Computed values

* CGe4Si3Sn2 (R3m), +3% biaxial strain in the (0001) plane, other dimensions held: GGA-PBE average nearest-neighbor distance 2.401 Å, shortest C nearest-neighbour distance 2.220 Å, distance from C to its farthest first-shell neighbor 2.440 Å
* high quartz (O2Si), -0.75% uniaxial strain along [1-100]: BKS (force field) mean atomic volume 13.8 Å^3/atom; vs experiment: unstrained O2Si (P6222): volume 13.23 Å³/atom (diffraction)
* CdMg4O6Zn (Pm), -1% biaxial strain in the (001) plane: r²SCAN distance from Mg to its farthest first-shell neighbor 2.181 Å, strain perpendicular to the (001) plane 0.560 %
* ordered Zn3P0.5As1.5 (R-3m): LDA (remark: doubtful: it includes the strain energy of another functional's geometry) E_f 0.07 eV per atom
* AgCrSeTe (R3m), +1.5% biaxial strain in the (0001) plane: GGA-PBEsol max. atomic spin moment m_s 2.976 μB, energy relative to the unstrained structure 2.671 meV per atom, direction-averaged in-plane stress σ_ip (positive for tension) 1.304 GPa
* Fe3Li3Se4 (Cm), -4.5% biaxial strain in the (001) plane: GGA-PBEsol (remark: doubtful) distance from Fe to its farthest first-shell neighbor 2.415 Å
* FeMnNi6 (P4/mmm): PET-OMat-S (machine-learned potential) elastic stiffness c44 134.3 GPa, Poisson's ratio (Voigt–Reuss–Hill average) 0.268, speed of sound (longitudinal, polycrystalline) 5.844 km/s, polycrystalline shear wave velocity 3.289 km/s, Debye temperature from elastic constants 487.7 K
* Nb2SeTe3, sheet, -0.8% uniaxial strain along a shortest lattice vector: PW91 N(E) within ~0.2 eV of E_F 0.872 states/eV per atom
* Na2NbO6Ta (R-3): r²SCAN mean atomic volume 11.8 Å^3/atom
* mu-Co7Ta6: EAM (force field) (remark: without LO-TO splitting) maximum zone-center phonon frequency (no LO-TO splitting) 367 cm^-1
* SnSi3O8 (P2/m), +1.5% uniaxial strain along [001], other dimensions held: vdW-DF average electron effective mass 0.46 m_0
* FeLiO4P (Pnma), +0.5% uniaxial strain along [100]: BLYP (remark: not the ground state) max. atomic spin moment m_s 3.608 μB; vs experiment: unstrained FeLiO4P (olivine, orthorhombic, Pnma): ordered moment 4.09 μB (for Fe, quoted from earlier work)
* Co6Fe5Ti (P2/m), +1.5% shear strain between [001] and [010]: EAM (force field) energy relative to the unstrained structure 0.998 meV per atom, shear stress component 1.819 GPa
* ordered Si0.5Ge0.5 (Imm2), +0.8% uniaxial strain along [100]: GGA-PBEsol (remark: doubtful: the gap is so narrow that the bands may be inverted) hole effective mass (harmonic mean over directions) 0.153 m_0
* CoCu2Se4Sn (Fmm2), +3% uniaxial strain along [001]: GGA-PBEsol mean atomic volume 21.9 Å^3/atom; vs experiment: unstrained CoCu2Se4Sn (I-42m): volume 22.72 Å³/atom (diffraction)
* AlPt3 (Pm-3m): optB88-vdW mean atomic volume 15.2 Å^3/atom
* ordered Sc0.75In0.25N (Pmmm): GGA-PBE (remark: without LO-TO splitting) maximum zone-center phonon frequency (no LO-TO splitting) 578 cm^-1
* AgAlCs2F6 (Fm-3m): GGA-PBEsol Poisson's ratio (Voigt–Reuss–Hill average) 0.391, speed of sound (longitudinal, polycrystalline) 3.618 km/s, polycrystalline shear wave velocity 1.529 km/s, Debye temperature from elastic constants 203.6 K
* half-Heusler AuLuSn: r²SCAN E_f -0.89 eV per atom
* AgCuS (Cmcm): LDA (remark: doubtful: it relaxed to a cell whose proportions differ from the given one's by over 8%) theoretical smallest direct gap 0.929 eV; vs experiment: AgCuS (room-temperature orthorhombic (beta), Cmc21): band gap 0.9 eV (optical diffuse reflectance)
* AuSn3 (P4/mmm): rSCAN (remark: doubtful) N(E) within ~0.2 eV of E_F 0.534 states/eV per atom, Fermi-surface average of v_F 8.590 10⁵ m/s
* Mg3SeTe2 (P3m1): GGA-PBE hole effective mass (harmonic mean over directions) 0.453 m_0, Voigt–Reuss–Hill shear modulus 13.50 GPa, polycrystalline Young's modulus (Hill) 36.10 GPa, elastic stiffness c11 58.36 GPa, elastic stiffness c12 27.33 GPa
* MoSnSi (P3212), -2% biaxial strain in the (0001) plane: GGA-PBEsol energy relative to the unstrained structure 13.59 meV per atom, direction-averaged in-plane stress σ_ip (positive for tension) -7.047 GPa
* wurtzite GaN: GGA-PBEsol unit cell dimension a 3.183 Å, unit-cell parameter c 5.185 Å, density ρ 6.113 g/cc, average nearest-neighbor distance 1.946 Å, shortest N nearest-neighbour distance 1.946 Å, distance from N to its farthest first-shell neighbor 1.953 Å; vs experiment: a = 3.189, c = 5.182 Å (hexagonal, 300 K), density 6.095 g/cm³